DFT results

Ca3Sb2S4Te2 (space group #166) by HSE06+D3(BJ) -> computed minimum direct band gap 1.397 eV, hole effective mass (harmonic mean over directions) 0.595 mₑ, G_VRH 34.36 GPa, E_VRH 84.50 GPa, elastic stiffness constant C11 108.1 GPa, elastic stiffness constant C12 27.51 GPa
Ba2HgO2Br2 (space group #12), +2.4% uniaxial strain along [001] by HSE06 -> computed minimum direct band gap 5.135 eV
SrZrF6 (space group Cmme) by r2SCAN+D3(BJ) -> computed minimum direct band gap 7.198 eV
NaMgSb (space group #216) by CAM-B3LYP -> computed minimum direct band gap 4.259 eV
Ba2Sr2Ti2Te7Se (space group #1), at 2 GPa by HSE06 -> computed minimum direct band gap 1.435 eV
Na3Sr3P2Sb (space group #189) by evGW0@r2SCAN -> computed minimum direct band gap 2.025 eV
cubic perovskite strontium metasilicate by HSE06 -> computed minimum direct band gap 5.332 eV
Rb2PdF3Cl (space group #38) by HISS -> computed minimum direct band gap 4.801 eV
anatase titania, +1.5% uniaxial strain along [100] by HLE17 -> computed minimum direct band gap 2.453 eV [experiment: unstrained TiO2 (anatase, I41/amd): smallest direct gap = 3.5 eV]
CaBi2ZrO6 (space group R3), at 6 GPa by HSE06 -> computed minimum direct band gap 4.307 eV
Tl2PtIBr5 (space group I4mm) by PBEsol -> computed minimum direct band gap 0.628 eV
Sn2TiS2Se4 (space group #164) by HSE06+D3(BJ) -> computed minimum direct band gap 0.822 eV
wurtzite-kesterite copper zinc silicon sulfide, +1% uniaxial strain along [100] by DD-RSH-CAM -> computed minimum direct band gap 3.646 eV [experiment: unstrained Cu2ZnSiS4 (wurtz-stannite, Pmn21): smallest direct gap = 3.39 eV (single crystal, E perpendicular to c, extrapolated to 0 K, piezoreflectance)]
AlB2N2P (space group #119) by DD-RSH-CAM -> computed minimum direct band gap 2.440 eV
KNa2BiO4 (space group #121) by HSE06 -> computed minimum direct band gap 3.247 eV, hole effective mass (harmonic mean over directions) 1.848 mₑ
Sr2SbSnAs (space group #11) by GW (G₀W₀@r2SCAN) -> computed minimum direct band gap 1.244 eV
TiMnRhSi (space group #216) by HSEsol -> computed minimum direct band gap 1.746 eV, hole effective mass (harmonic mean over directions) 0.392 mₑ, G_VRH 158.8 GPa, E_VRH 395.6 GPa, elastic stiffness constant C11 477.8 GPa, elastic stiffness constant C12 150.0 GPa
ZnGa2GeN4 (space group #25), on the lattice of ZnGa2SnN4 by HSE06 -> computed minimum direct band gap 1.373 eV [experiment: unstrained ZnGa2GeN4 (alloy, P63mc): band gap = 3.02 eV]
CaB2HfO6 (space group #167) by HISS+SOC -> computed minimum direct band gap 8.005 eV
ordered CdS0.5Se0.5 (space group #160), +1.5% biaxial strain in the (0001) plane by PBEsol -> computed minimum direct band gap 0.581 eV
BeZnS2 (space group #156), -1% uniaxial strain along [1-100] by HSE06 -> computed minimum direct band gap 4.312 eV
NbIrPb (space group #216), on the lattice of NbIrSn by v2-sregTM -> computed minimum direct band gap 1.286 eV
Rb2CdO2 (space group I4/mmm) by TM -> computed minimum direct band gap 1.621 eV
Na3LiSr2O4 (space group Cm), +2% biaxial strain in the (100) plane, other dimensions held by RS-DDH -> computed minimum direct band gap 5.456 eV